DFT results

| Crystal | Symmetry | System | Method | Average volume per atom [A^3/atom] | lab value |
|---|---|---|---|---|---|
| MgCd5S4Te2 | P1 | - | PET-MAD-S 1.6 (machine-learned potential) | 28 | - |
| N6Nb5Ta | P-6m2 | - | r²SCAN+SOC | 11 | - |
| Pb2S2SeSn2Te | Cm | - | LDA | 26 | - |
| CdMgSe4Zn2 | Amm2 | - | LDA | 24 | - |
| Cu2Sc3Zr | P4/mmm | under biaxial strain of +1.2% in the (001) plane | PBEsol | 19 | - |
| CdO2Zn | Pmc2_1 | - | PBEsol | 14 | - |
| Ba4GeS7SeSn | P1 | - | HISS | 29 | - |
| YNi2Zn | R-3m | - | HSE06 | 16 | - |
| HfTe6TiZr | R3 | - | SCAN+rVV10 | 30 | - |
| LaNiSc2 | P4/mmm | - | HSE06 | 23 | - |
| LaPd4Ag2 | I4/mmm | - | r2SCAN | 18 | - |
| F6InSr | Fm-3m | - | r2SCAN | 22 | - |
| LaMnSi2 | Cmcm | - | r2SCAN | 20 | volume = 18.86 Å³/atom (293 K, diffraction) |
| AgTeTl | Pnma | under biaxial strain of -0.8% in the (001) plane | r²SCAN+rVV10 | 28 | unstrained AgTeTl (Pnma): volume = 27.63 Å³/atom (diffraction) |
| zincblende MnN | F-43m | - | BEEF-vdW | 10 | - |
| Sb3Sr | C2/m | - | SevenNet-l3i5 (machine-learned potential) | 34 | - |
| AlCo2Ni | P4/mmm | - | PET-OMat-S (machine-learned potential) | 11 | - |
| gamma-BLiO2 | - | - | r²SCAN+D4 | 7 | BLiO2 (P21/c): volume = 9.26 Å³/atom (diffraction) |
| CsI4Li2Rb | Imm2 | under biaxial strain of -1% in the (100) plane | r2SCAN | 41 | - |
| AlPdPt2Ti3Zn2 | Amm2 | - | r2SCAN | 15 | - |
| K2SSb2SeTe2 | P1 | - | HSE06 | 37 | - |
| Hg2Mg3Se5 | I-4m2 | - | vdW-DF-cx | 28 | - |
| SrMg4AsP7 | P1 | - | PBEsol | 20 | - |
| H3Nb2S6Ta | Cm | - | LDA | 14 | - |